Crystal  Space group  Case  Method  Remark  Result  experiment
ScCr2AlO6  R3  -  DFT (r2SCAN)  -  θ$_D$ from elastic constants 780.3 K  -
Ir$_3$PtCu$_2$Al$_{10}$  Amm2, orthorhombic  -  PET-MAD-S 1.6 (machine-learned potential)  without LO-TO splitting  highest optical phonon frequency at Γ 395 cm^-1  -
SmOH  R$\bar{3}$m, rhombohedral  -  DFT (PBEsol)  -  near-Fermi-level density of states (DOS, window half-width ≈ 0.2 eV) 2.402 states/eV per atom; DOS spin polarization near E$_F$ 100 %; maximum local spin moment 5.025 μB  -
MnNiZn6  Fm-3m  -  MS-B86bl  not the ground state  total magnetic moment per atom 0.32 μB per atom  -
C$_{13}$H$_{10}$N$_4$S$_5$  C2, monoclinic  -  rVV10  -  directional harmonic mean hole mass ⟨1/m$_h$*⟩⁻¹ 1.073 m_e  -
iron platinum  R$\bar{3}$m, rhombohedral  -  DFT-LDA  -  element-resolved orbital moment for the most magnetic element 0.115 μB  -
Mn2C  Pnnm  spins 90° spiral  DFT-LDA  -  near-Fermi-level density of states (DOS, window half-width ≈ 0.4 eV) 1.279 states/eV per atom; maximum local spin moment 0.000 μB  -
monoclinic Cr$_3$Te$_4$  -  -  DFT (PBEsol)  -  near-Fermi-level density of states (DOS, window half-width ≈ 0.2 eV) 0.445 states/eV per atom; DOS spin polarization near E$_F$ 32.17 %; maximum local spin moment 3.180 μB  ordered moment 2.68 μB (monoclinic, single crystal, for Cr, 3 K, field-dependent magnetization M(H))
VSn$_3$Se$_5$Te$_3$  P3m1, trigonal  -  r2SCAN+rVV10  -  total magnetic moment per atom 0.10 μB per atom  -
Ba$_2$Sr$_2$Se$_3$Te  I4/mmm, tetragonal  at 8 GPa  B1WC  -  theoretical energy band gap 2.22 eV  -
ScHI2  R3m  +4.5% shear strain between [1-100] and [0001]  DFT-LDA  -  directional harmonic mean hole mass ⟨1/m$_h$*⟩⁻¹ 1.022 m_e; strain energy 1.351 meV atom⁻¹; shearing stress (τ) 0.464 GPa  -
AlSiSbN$_4$  R3, rhombohedral  -  PET-MAD-S 1.6 (machine-learned potential)  -  lowest optical phonon frequency at Γ (imaginary shown as negative) -68.84 cm^-1  -
NaFeClBr3  P1  -  N12  doubtful: it includes the strain energy of another functional's geometry  ΔE$_f$ -0.80 eV per atom  -
Na$_2$ZnSiS$_4$  Pc, monoclinic  -  hybrid DFT (HSE06)  -  theoretical energy band gap 4.38 eV  -
C$_8$H$_7$BrO$_2$  P$\bar{1}$, triclinic  -  rVV10  doubtful: the cell isn't fully relaxed  effective mass of electrons 6.04 m_e  -
CsKTi$_2$O$_{12}$I$_2$  C2, monoclinic  +2.4% biaxial strain in the (001) plane, other dimensions held  DFT (PBEsol)  -  strain energy 6.240 meV atom⁻¹; avg. in-plane stress (+ = tension) 2.628 GPa  -